* Ir2Mn(20-1) surface (Cm): BEEF-vdW, on RPBE's structures ΔE_ads of O* (DFT, BEEF-vdW) -1.08 eV
* Al2SbAs (P-4m2), (112) surface: r²SCAN IP 5.26 eV
* Ga2GeSe (I-42d): r²SCAN G 35 GPa, elastic modulus 89 GPa
* YNaP2O7 (P21): r2SCAN+U ΔSCF, scaled to measurement predicted lowest Ce³⁺ 4f → 5d excitation energy 4.10 eV
* Nb5Si2As(111) surface (I4/mcm): r²SCAN work function φ 4.03 eV
* BiYTe3 (R-3m): r2SCAN+rVV10 V/N 35.0 Å³ per atom
* Bi5Au3Cs2(211) surface (Ibam): r2SCAN+rVV10 specific surface energy 0.40 J/m²
* HfLa4N5 (I4): r²SCAN magnetic moment per atom 0.00 Bohr magnetons per atom
* AuCu3-type Pd3Y(221) surface: r²SCAN specific surface energy 1.64 J/m²
* SrAl2O4 (Pnma): r²SCAN V/N 10.2 Å³ per atom [measured: SrAl2O4 (P21): volume = 13.71 Å³/atom (diffraction)]
* Ga8LuGd7O24 (Cm): r²SCAN (remark: the magnetic order is undecided) magnetic moment per atom 0.17 Bohr magnetons per atom
* Pu2C3-type Y2C3: r²SCAN calculated density 5.07 g/cm3, ΔE vs. competing phases 70 meV atom⁻¹, cohesive energy Ec 6.61 eV per atom, DOS(EF) 0.24 per eV per atom [measured: density = 5.09 g/cm³ (Pu2C3 type, X-ray density; prepared at 70 kbar, 1300 C, X-ray diffraction)]
* CoSn-type TlPt: r2SCAN+rVV10 G 44 GPa, elastic modulus 117 GPa
* Hf7Zn16HoO32 (C2/m): r2SCANh (remark: 4f levels left out) calculated band gap 0.00 eV
* Au4Pd2Pm (I4/mmm): r²SCAN incompressibility 138 GPa
* Sn12HfBa3O16 (Pm): r²SCAN formation energy from the elements -1.74 eV per atom